Simulation summary

At the PET-OMat-S (machine-learned potential) level, rhombohedral Ta8NiC4S8 (R-3m, #166) (+1% biaxial strain in (0001), no Poisson relaxation) shows a total energy per atom referenced to zero strain of 2.957 meV per atom and a half-trace of the in-plane stress tensor (compression negative) of 3.039 GPa. At the HSE06 hybrid DFT level, KCO2H (Cmcm) (-1% biaxial strain in the (100) plane) shows a calculated lowest direct band-gap energy E_dir of 6.226 eV, a median ħω of optical transitions of 14.78 eV, a total energy per atom referenced to zero strain of 0.503 meV per atom and a half-trace of the in-plane stress tensor (compression negative) of -0.358 GPa. At the HSE06 hybrid DFT level, tetragonal Ta3Pb (I-42m, #121) shows a density of states N(E) averaged over approximately E_F ± 0.4 eV of 0.412 states/eV per atom. At the r2SCAN meta-GGA level, MnFe15 (Pm-3m) (remark: doubtful: the run may have ended in a false, metastable or unconverged electronic or spin state) shows a lattice parameter a of 5.768 Å, a density ρ of 7.725 g/cm^3 and a mean distance to the closest neighbouring atom of 2.478 Å. According to MACE-MPA-0 (machine-learned potential), Ni10CuPd (P-6m2) has an enthalpy of formation of 0.06 eV per atom. According to r2SCAN meta-GGA, triclinic Lu4Sc2CoO12 (P1, #1) has a net magnetization of 0.16 μB per atom. At the mBEEF level, tetragonal V2CoNiSi2 (P-4m2, #115) (biaxially strained by -0.5% in the (001) plane) shows a density of states N(E) averaged over approximately E_F ± 0.2 eV of 0.539 states/eV per atom and a maximum local spin moment of 0.628 μ_B. According to PBEsol+U, monoclinic MgMnW2O8 (P2, #3) (spiral magnetic structure, 120° turn angle) has a net magnetization of 0.00 μB per atom. According to MS0, Cd2Fe3Ge (R-3m) has a net magnetization of 1.13 μB per atom. When H4MnAs3NS6 (R3) is measured, a = 9.187, c = 10.854 Å (93 K, diffraction). At the HSE06 hybrid DFT level, rhombohedral H4MnAs3NS6 (R3, #146) shows a lattice parameter a of 9.281 Å, a c-axis lattice parameter of 11.36 Å, a density ρ of 2.882 g/cm^3, a mean distance to the closest neighbouring atom of 1.843 Å, a d_min(As–first shell) of 2.177 Å and a maximum first-shell As–neighbour separation r_max of 2.320 Å. According to MACE-MPA-0 (machine-learned potential), monoclinic NiAu2 (C2/m, #12) has an enthalpy of formation of 0.07 eV per atom. Measurements on CuCrO2 (R-3m) find a band gap of 3.2 eV. At the HSE06 hybrid DFT level, hexagonal cuprous chromite (P6_3/mmc, #194) (↑↑↓↓) shows a calculated band gap E_g of 3.17 eV. According to GGA-PBEsol, trigonal ScTiTaO6 (P-31c, #163) has a C13 of 116.4 GPa, a C33 of 214.6 GPa, a C44 of 93.85 GPa, a Poisson's ratio from the Hill-averaged bulk and shear moduli of 0.286, a longitudinal wave speed c_L in a polycrystal of 7.115 km/s and a shear sound speed (polycrystalline) of 3.894 km/s. According to HSE06 hybrid DFT, monoclinic ordered CsCuCdSe1.5S0.5 (Cm, #8) (+2.25% uniaxial deformation along [100], cell otherwise fixed) has a calculated band gap E_g of 2.77 eV. According to DFT-LDA, monoclinic TeSO4 (C2/c, #15) (2 GPa) has a calculated lowest direct band-gap energy E_dir of 2.701 eV. At the HSE06 hybrid DFT level, orthorhombic Y4SnPTe2 (Cmmm, #65) (P2/m ordering, 62% unlike pairs) (remark: doubtful: it includes the strain energy of another functional's geometry) shows a configurational energy relative to the ordered P2/m structure containing 46% unlike pairs of 58.02 meV per atom.